First-principles data

With r²SCAN, we obtain for trigonal Sn3S4Te2 (P3m1, no. 156) (remark: doubtful: it includes the strain energy of another functional's geometry) an energy of formation of -0.3 eV/atom.
With GGA-PBEsol, we obtain for tetragonal Nb3Si2 (P4/mbm, no. 127) ((100) biaxial strain, ε = +0.8%) a density of states within about 0.2 eV of the Fermi level of 0.692 states/eV per atom, an energy relative to the unstrained cell of 1.891 meV/atom and a mean in-plane stress, positive in tension of 2.845 GPa.
With GGA-PBEsol, we obtain for tetragonal MgZr2Pt9 (P4/mmm, no. 123) a density of 17.40 g/cm³, a mean distance to the nearest neighbour of 2.787 Å, a lattice constant a of 3.976 Å, a lattice constant c of 11.85 Å and a mean distance from the Zr site to its 12 nearest neighbours of 2.812 Å.
With rVV10, we obtain for C8H4N2S2 (P21/c) an energy of formation of 0.0 eV/atom.
With MACE-MPA-0 (machine-learned potential), we obtain for IrCoCu2Al6 (P-3m1) (P-3m1 order with 0% unlike pairs) an energy relative to the P3m1 order of 0.578 meV/atom.
With TM, we obtain for hexagonal SrPtAu4 (P-6m2, no. 187) (using the SrPtCu4 cell parameters) a density of states within about 0.2 eV of the Fermi level of 0.184 states/eV per atom.
Calculations on Be3N2 (P63/mmc) (+1.5% biaxial strain in the (0001) plane) with r²SCAN yield a hole mass (harmonic mean over directions) of 0.770 m_e, an energy relative to the unstrained cell of 5.216 meV/atom and a mean in-plane stress, positive in tension of 8.266 GPa.
Calculations on trigonal SrMnTeO6 (P312, no. 149) with HSE yield a hole mass (harmonic mean over directions) of 2.882 m_e, a shear modulus (Hill average) of 55.03 GPa, a Young's modulus (Hill average) of 141.5 GPa, an elastic constant C11 of 250.4 GPa, an elastic constant C12 of 104.6 GPa and an elastic constant C13 of 56.19 GPa.
Calculations on rhombohedral Sr2AsI (R-3m, no. 166) with r²SCAN yield a volume of 36 Å³/atom.
With HSE, we obtain for orthorhombic Ni3Fe3Cu2 (Cmmm, no. 65) a volume of 12 Å³/atom.
Calculations on monoclinic Co2PdPt2 (C2/m, no. 12) with PET-OMat-S (machine-learned potential) yield a lowest optical phonon at the zone centre (negative if imaginary) of 84.63 cm⁻¹.
With DFT-LDA, we obtain for monoclinic Ge2TiTe4 (C2/m, no. 12) an energy of formation of -0.3 eV/atom.
Calculations on wurtzite HgS (P63mc) with HSE06+D3(BJ) yield a volume of 25 Å³/atom. In the lab, HgS (F-43m) shows a volume of 25.05 Å³/atom (diffraction).
Calculations on rhombohedral H4MnAs3NS6 (R3, no. 146) ((0001) biaxial strain, ε = +1.5%) with r2SCAN+rVV10 yield a mean electron mass of 0.88 m_e.
With PET-OMat-S (machine-learned potential), we obtain for CdZnS2 (P-4m2) (+1.6% biaxial strain in the (110) plane) an energy relative to the unstrained cell of 2.374 meV/atom and a mean in-plane stress, positive in tension of 1.036 GPa.
With rev-vdW-DF2, we obtain for 3R-molybdenum disulfide a volume of 18 Å³/atom. Measurements on it find a volume of 17.68 Å³/atom (diffraction).
With PBEsol+SOC, we obtain for hexagonal Mg6MnAs2 (P-62m, no. 189) (+0.75% axial strain in the [0001] direction) a density of states within about 0.2 eV of the Fermi level of 0.617 states/eV per atom, a largest spin moment on one atom of 3.399 μB and a largest orbital moment on one atom, in size of 0.031 μB.
With SevenNet-0 (machine-learned potential), we obtain for tetragonal TiAg8 (I4/mmm, no. 139) a bulk modulus of 94 GPa.
With r²SCAN, we obtain for SrAuIn (Pnma) (+0.75% biaxial strain in the (001) plane) a lattice constant a of 7.784 Å, a lattice constant b of 4.847 Å, a lattice constant c of 8.411 Å, a density of 8.360 g/cm³, a mean distance to the nearest neighbour of 2.989 Å and a shortest distance from Sr to its first shell of neighbours of 3.232 Å.
Calculations on PbSnSe2 (Amm2) (+1% uniaxial strain along [010]) with HSE yield a calculated band gap of 0.9 eV.
With BEEF-vdW, we obtain for cubic V7Rh (Im-3m, no. 229) a Poisson's ratio (Hill average) of 0.399.
Calculations on rhombohedral CuRh5Al9 (R3, no. 146) (at 9 GPa) with r²SCAN yield a density of states within about 0.4 eV of the Fermi level of 0.395 states/eV per atom.
With r2SCAN+D3(BJ), we obtain for triclinic C26H16 (P-1, no. 2) (at 1 GPa) a lowest optical phonon at the zone centre (negative if imaginary) of 55.86 cm⁻¹.
Calculations on orthorhombic In5Zn (Pmma, no. 51) with HSE yield a calculated band gap of 0.0 eV.